1. FeRuP₄ in No. 10, calculated at 300 K: r2SCAN meta-GGA phonon frequency below which 50% of the heat is carried for a grain size of 100 nm 188 1/cm, phonon frequency below which 90% of the heat is carried for a grain size of 100 nm 317 1/cm
2. Zr(NH3)F4 in P-1: r2SCAN+rVV10 specific heat at constant volume at 298 K 0.760 J g⁻¹ K⁻¹
3. NaBeAs in No. 194: r2SCAN + spin-orbit coupling intrinsic Seebeck coefficient at 900 K with DOS scattering 576 μV/K
4. La₃SbN₂ in No. 59: r2SCAN meta-GGA root-mean-square displacement of La along one axis at 298 K 0.096 Å, root-mean-square displacement of Sb along one axis at 298 K 0.103 Å, root-mean-square displacement of N along one axis at 298 K 0.097 Å
5. Hf3TiO8 in P-1, holes: HSE06 + spin-orbit coupling Seebeck coefficient S at T = 900 K and doping concentration 1e+18 cm⁻³ 790 μV/K, Seebeck coefficient S at T = 900 K and doping concentration 1e+19 cm⁻³ 591 μV/K, Seebeck coefficient S at T = 900 K and doping concentration 1e+20 cm⁻³ 393 μV/K, Seebeck coefficient S at T = 900 K and doping concentration 1e+21 cm⁻³ 196 μV/K
6. Rh2GeAs in Pmc21: r2SCAN meta-GGA phonon energy at 50% accumulation of the 77 K electrical resistivity 13 meV
7. SbO2 in Pnna, holes: r2SCAN + spin-orbit coupling Seebeck coefficient S at T = 600 K and doping concentration 1e+18 cm⁻³ 768 μV/K, Seebeck coefficient S at T = 600 K and doping concentration 1e+19 cm⁻³ 569 μV/K, Seebeck coefficient S at T = 600 K and doping concentration 1e+20 cm⁻³ 371 μV/K, Seebeck coefficient S at T = 600 K and doping concentration 1e+21 cm⁻³ 175 μV/K
8. gamma-bismuth triborate in No. 14: r2SCAN meta-GGA (remark: without LO-TO splitting) maximum zone-center phonon frequency (no LO-TO splitting) 1187 1/cm [observed: BiB3O6 (C2): highest zone-centre phonon 1484 cm⁻¹ (single crystal, 300 K, polarized infrared reflectivity)]
9. BaRuO₄ in No. 14: r2SCAN meta-GGA rate of change of the top mode's frequency with pressure 4.8 cm-1/GPa, mode Grüneisen parameter of the highest-frequency phonon 0.27, minimum mode Grüneisen parameter γ_min (ω ≥ 50 cm-1) -1.7, B 48 GPa
10. La₂O(CN₂)₂ in No. 15, calculated at 300 K: r2SCAN meta-GGA frequency at which the normalised accumulated lattice thermal conductivity reaches 50% 53 1/cm, frequency at which the normalised accumulated lattice thermal conductivity reaches 90% 127 1/cm
11. wurtzite aluminum phosphide in No. 186: r2SCAN meta-GGA root-mean-square displacement of Al along one axis at 0 K 0.051 Å, root-mean-square displacement of P along one axis at 0 K 0.048 Å
12. Rb4La3CeSe8 in R-3m: r2SCAN+rVV10 root-mean-square displacement of Rb along one axis at 0 K 0.052 Å, root-mean-square displacement of La along one axis at 0 K 0.037 Å, root-mean-square displacement of Ce along one axis at 0 K 0.037 Å, root-mean-square displacement of Se along one axis at 0 K 0.045 Å